Task: estimate the DFT (r2SCAN) result for monoclinic Ag3Au2Ni4 (space group C2/m, #12).
Answer: V/N 14.3 Å3/atom

Task: estimate the DFT (r2SCAN) result for monoclinic Al2Ca3Ge4 (space group C2/m, #12).
Answer: V/N 22.2 Å3/atom

Q: What does DFT (PBEsol) give for tetragonal Al5Ni4Ta (space group P4/mmm, #123)?
A: The V/N is 12.6 Å3/atom.

Task: estimate the DFT (PBEsol) result for α-AgO3V (space group C2/c, #15).
Answer: V/N 14.3 Å3/atom
When AgO3V (C2/c) is measured, the volume is 14.08 Å³/atom (diffraction).